{"formula": "WTaFe2", "sg": "Fm-3m", "xc": "PW91", "calculated bandgap energy [eV]": 0.00}
{"formula": "platinum", "sg": "Fm-3m", "case": "(111)-plane biaxial strain: +1.2%", "xc": "LDA", "average volume per atom [A^3/atom]": 15.0, "experiment": "unstrained Pt (Fm-3m): volume = 15.08 Å³/atom (diffraction)"}
{"formula": "ZrMoS4", "case": "sheet", "xc": "PBEsol", "mean density of states in a window of roughly ±0.2 eV centred on EF [states/eV per atom]": 0.574}
{"formula": "HfZrTiN3", "sg": "P-3m1", "case": "ordered P-3m1 structure with 33% unlike-atom pairs", "xc": "PBE", "mean density of states in a window of roughly ±0.4 eV centred on EF [states/eV per atom]": 0.337}
{"formula": "Si3CGe2", "sg": "P3m1", "xc": "LAK", "calculated bandgap energy [eV]": 0.00}
{"formula": "In3P2As", "sg": "P3m1", "case": "-1% biaxial strain in the (0001) plane", "xc": "GFN1-xTB (tight binding)", "E_strained − E_unstrained [meV per atom]": 1.788, "mean in-plane stress σ∥ (positive = tensile) [GPa]": -1.079}
{"formula": "GeBiSbTe4", "sg": "R3m", "xc": "rev-vdW-DF2", "unit-cell edge length a [angstrom]": 4.323, "lattice constant c [angstrom]": 40.19, "crystal density [g/cm3]": 6.999, "mean nearest-neighbour distance [angstrom]": 3.024}
{"formula": "carbon", "case": "2D form, uniaxially strained in-plane by -2%, normal to a shortest lattice vector", "xc": "PBEsol", "mean nearest-neighbour distance [angstrom]": 1.397, "distance between the outermost atomic planes [angstrom]": 0.000, "d_min(C–first shell) [angstrom]": 1.397, "maximum first-shell C–neighbour separation r_max [angstrom]": 1.413, "in-plane transverse strain [%]": 0.400}
{"formula": "zinc-blende SiGe", "sg": "F-43m", "case": "(110)-plane biaxial strain: +1.2%", "xc": "PET-OMAD-S (machine-learned potential)", "E_strained − E_unstrained [meV per atom]": 2.994, "mean in-plane stress σ∥ (positive = tensile) [GPa]": 1.884}
{"formula": "Na2TaNbO6", "sg": "P4/m", "xc": "mBJ", "me* [m_e]": 0.60}
{"formula": "Pd3As", "sg": "I-4", "case": "(001)-plane biaxial strain: +2%", "xc": "PBE+SOC", "mean density of states in a window of roughly ±0.4 eV centred on EF [states/eV per atom]": 0.448}
{"formula": "ZrVSe2Te2", "case": "2D form", "xc": "r2SCAN", "remark": "doubtful", "work function Φ [eV]": 5.25}
{"formula": "B2 CoGa", "case": "(001)-plane biaxial strain: -1.5%", "xc": "r2SCAN", "remark": "doubtful: differences from other cells or methods may come from unequal k-meshes, smearings or other settings; without LO-TO splitting", "highest-frequency Γ mode without LO–TO splitting [cm-1]": 256}
{"formula": "WMoS4", "case": "2D form, biaxial in-plane strain ε = +1%", "xc": "HSE06@PBE", "IP [eV]": 5.99}
{"formula": "HfSSe", "sg": "P3m1", "case": "[1-100]–[11-20] shear strain: +4.5%", "xc": "LDA", "lowest zone-centre optic mode frequency (negative when imaginary) [cm-1]": 104.2}
{"formula": "MnZr2MoB8", "sg": "Pmmm", "xc": "PBEsol", "mean density of states in a window of roughly ±0.4 eV centred on EF [states/eV per atom]": 0.331, "near-EF spin polarization [%]": 17.11, "maximum spin magnetic moment on a single atom [μB]": 2.724}